Computed values

* CuScSeTe in R3m, no. 160, uniaxially strained by -3% along [11-20]: DFT (PBEsol) calculated band gap 0.00 eV
* ordered Ba0.25Ca0.75MgSbH in I4mm, no. 107: DFT (PBEsol) shear modulus (Hill average) 26.67 GPa, Young's modulus (Hill average) 65.50 GPa, elastic constant C11 76.18 GPa, elastic constant C12 28.89 GPa, elastic constant C13 25.32 GPa, elastic constant C33 55.13 GPa
* ScCo3B2 in P6/mmm, no. 191: DFT (PBEsol) lowest optical phonon at the zone centre (negative if imaginary) 163.0 cm⁻¹
* ordered Mg0.25Cd0.25Zn0.5O in R3m, no. 160, biaxial ε_∥ = +2%, (11-20) plane: DFT-LDA calculated smallest direct gap 0.357 eV
* NbW2Al5 in P4/mmm, no. 123: optB88-vdW calculated band gap 0.00 eV
* Mn2Ag2AsS6 in C2/m, no. 12, ordering with C2/m symmetry, 67% of pairs unlike: HSE06 hybrid DFT (remark: not the ground state) calculated band gap 0.00 eV
* Li3TaO4 (trilithium tantalate) in Pmn2_1, no. 31, at 2.5 GPa: HSE06 hybrid DFT calculated band gap 5.50 eV [experimental value: Li3TaO4 (alloy, Fm-3m) at ambient pressure: band gap = 4.65 eV]
* Pb2TiBiSe6 in R-3, no. 148, biaxial ε_∥ = -2%, (0001) plane: MS1 density of states within about 0.2 eV of the Fermi level 0.465 states/eV per atom
* HfMnIrSn in F-43m: MACE-MPA-0 (machine-learned potential) lowest optical phonon at the zone centre (negative if imaginary) 126.7 cm⁻¹
* C10H6S2 in P-1, no. 2, at 1 GPa: M05-2X calculated smallest direct gap 5.607 eV
* CaAl2Sb in P4/mmm, no. 123: SevenNet-l3i5 (machine-learned potential) formation energy -0.26 eV/atom
* Sc4CSb2 in I4/mmm, no. 139: WC volume 20.5 Å³/atom
* Pt2P in I4/mcm, no. 140, lattice fixed to that of Ni2P: r2SCAN meta-GGA mean distance to the nearest neighbour 2.299 Å, mean distance from the Pt site to its 4 nearest neighbours 2.299 Å
* Hf3TaSe7Te in P3m1, no. 156: TM (remark: doubtful: it includes the strain energy of another functional's geometry) formation energy -1.17 eV/atom
* BaAgAlF6 in P312, no. 149, at 6 GPa: mTASK electron effective mass 0.77 m_e
* Ti2ReSSe5 in Cm, no. 8: r2SCAN+D3(BJ) mean distance from the Ti site to its 6 nearest neighbours 2.533 Å
* La6Al2NO in Fm-3m, no. 225, (110)-plane biaxial strain: -3%, cell clamped out of plane: r2SCAN meta-GGA mean distance to the nearest neighbour 2.665 Å, shortest distance from O to its first shell of neighbours 2.468 Å, longest distance from O to its first shell of neighbours 2.511 Å
* CsAlTe2 in Immm, at 6 GPa: HSE06 hybrid DFT longest distance from Cs to its first shell of neighbours 3.756 Å, change in volume -26.54 %
* La3Ni2Sn7 in Cmmm, -0.8% uniaxial strain along [010]: DFT (PBEsol) volume 23.9 Å³/atom
* BaCoSe2O8 in R-3, no. 148, 120° spiral magnetic order: B1WC largest spin moment on one atom 2.685 μB, energy relative to the parallel start 1.784 meV per Co atom
* Sr2AuZn in P2_1/m, no. 11, biaxial ε_∥ = -1.5%, (001) plane: DFT (PBEsol) volume 28.9 Å³/atom
* ordered Sr0.5Ca0.5SnO3 in P4/mmm, no. 123: r2SCAN meta-GGA lattice constant a 5.721 Å, lattice constant c 4.044 Å, density 5.784 g/cm³, mean distance to the nearest neighbour 2.189 Å
* Mg4Ge3Se5Te2 in R3m, no. 160: HSE06 hybrid DFT calculated smallest direct gap 1.431 eV
* Sr2Fe2OSe2F2 in I4/mmm, no. 139, ferromagnetic (101) planes stacked antiferromagnetically: HSE06 hybrid DFT magnetic moment 0.00 μB/atom